Formula  Symmetry  System  Method  Remark  Result  observed
zincblende cadmium selenide  -  -  MACE-MPA-0 (machine-learned potential)  -  Hill shear modulus 12.49 GPa; E_VRH 33.83 GPa; elastic stiffness coefficient c11 47.66 GPa; elastic stiffness coefficient c12 34.29 GPa; elastic stiffness coefficient c44 18.96 GPa  CdSe (F-43m): Young's modulus = 53 GPa (film, on GaSb (211)B substrate, nanoindentation); CdSe (P63mc): shear modulus = 15.3 GPa
Ga4InP3As2  Cm  -  GFN1-xTB (tight binding)  -  Hill shear modulus 34.26 GPa; E_VRH 87.74 GPa; Poisson's ratio (Hill) 0.281; empirical Vickers hardness estimate 5.173 GPa; polycrystalline longitudinal sound velocity 4.981 km/s; vt (polycrystal) 2.751 km/s  -
hexagonal close-packed aluminum  -  started as hcp  EAM (force field)  -  Hill shear modulus 19.97 GPa; E_VRH 54.39 GPa; energy relative to fcc 27.79 meV per atom  Al (Fm-3m): shear modulus = 26.1 GPa, Young's modulus = 70 GPa (thin rod)
Nb3CrC2N2  Cm  -  PET-OMat-S (machine-learned potential)  -  Hill shear modulus 159.9 GPa; E_VRH 405.9 GPa; Poisson's ratio (Hill) 0.269; polycrystalline longitudinal sound velocity 8.257 km/s; vt (polycrystal) 4.639 km/s; Debye temperature derived from elastic moduli 697.6 K  -
Cd2ZnS3  I-4m2  -  SevenNet-l3i5 (machine-learned potential)  -  Hill shear modulus 17.98 GPa; E_VRH 48.95 GPa; elastic stiffness coefficient c11 87.70 GPa; elastic stiffness coefficient c12 34.80 GPa; elastic stiffness coefficient c13 51.96 GPa; elastic stiffness coefficient c33 77.13 GPa  -
Hf4Ti3C3N4  I4mm  -  PET-OMat-S (machine-learned potential)  -  Hill shear modulus 166.8 GPa; E_VRH 408.4 GPa; elastic stiffness coefficient c11 453.0 GPa; elastic stiffness coefficient c12 152.4 GPa; elastic stiffness coefficient c13 115.8 GPa; elastic stiffness coefficient c33 548.7 GPa  -
NiCuAl2  P4/mmm  -  SevenNet-0 (machine-learned potential)  doubtful: it relaxed to a cell whose proportions differ from the given one's by over 8%  Hill shear modulus 26.33 GPa; E_VRH 73.01 GPa; elastic stiffness coefficient c11 163.9 GPa; elastic stiffness coefficient c12 120.3 GPa; elastic stiffness coefficient c13 96.35 GPa; elastic stiffness coefficient c33 97.14 GPa  -
Hg6SeS2Te3  P31m  -  Stillinger-Weber (force field)  -  Hill shear modulus 16.17 GPa; E_VRH 43.74 GPa; elastic stiffness coefficient c11 69.32 GPa; elastic stiffness coefficient c12 39.08 GPa; elastic stiffness coefficient c13 36.90 GPa; elastic stiffness coefficient c33 79.17 GPa  -
NaLaPI  P4/mmm  on the lattice of NaLaAsI  PBE+D3  -  Hill shear modulus 25.99 GPa; E_VRH 64.22 GPa; elastic stiffness coefficient c11 87.91 GPa; elastic stiffness coefficient c12 33.50 GPa; elastic stiffness coefficient c13 9.90 GPa  -
Hg8SSe4Te3  P3m1  -  PET-OMat-S (machine-learned potential)  -  Hill shear modulus 13.07 GPa; E_VRH 35.21 GPa; elastic stiffness coefficient c11 56.46 GPa; elastic stiffness coefficient c12 31.59 GPa; elastic stiffness coefficient c13 25.85 GPa; elastic stiffness coefficient c33 65.20 GPa  -
MoCoSi  F-43m  -  SevenNet-0 (machine-learned potential)  -  Hill shear modulus 24.65 GPa; E_VRH 70.79 GPa; elastic stiffness coefficient c11 243.2 GPa; elastic stiffness coefficient c12 153.6 GPa; elastic stiffness coefficient c44 16.14 GPa; Poisson's ratio (Hill) 0.436  -
Pd6Ge2Si  P-62c  -  SevenNet-l3i5 (machine-learned potential)  -  Hill shear modulus 30.98 GPa; E_VRH 87.42 GPa; Γ-point frequency of the computational cell's topmost phonon branch 326.1 1/cm; E − E(P-62m order, 50% unlike pairs) 27.42 meV per atom  -
half-Heusler MgCuSn  -  -  PET-OMat-S (machine-learned potential)  -  Hill shear modulus 29.88 GPa; E_VRH 78.27 GPa; elastic stiffness coefficient c11 106.1 GPa; elastic stiffness coefficient c12 49.82 GPa; elastic stiffness coefficient c44 31.11 GPa; Poisson's ratio (Hill) 0.310  -
Ag5CuSn2  Pmm2  -  PET-OMat-S (machine-learned potential)  -  Hill shear modulus 12.40 GPa; E_VRH 35.23 GPa  -
Zr3Si3N8  P-6  -  PET-OMat-S (machine-learned potential)  -  Hill shear modulus 37.46 GPa; E_VRH 102.5 GPa; elastic stiffness coefficient c11 173.4 GPa; elastic stiffness coefficient c12 125.4 GPa; elastic stiffness coefficient c13 72.82 GPa; elastic stiffness coefficient c33 283.3 GPa  -
NbZrSi2O8  I-4  -  MACE-MPA-0 (machine-learned potential)  -  Hill shear modulus 99.19 GPa; E_VRH 258.6 GPa; elastic stiffness coefficient c11 397.1 GPa; elastic stiffness coefficient c12 162.5 GPa; elastic stiffness coefficient c13 145.4 GPa; elastic stiffness coefficient c33 299.3 GPa  -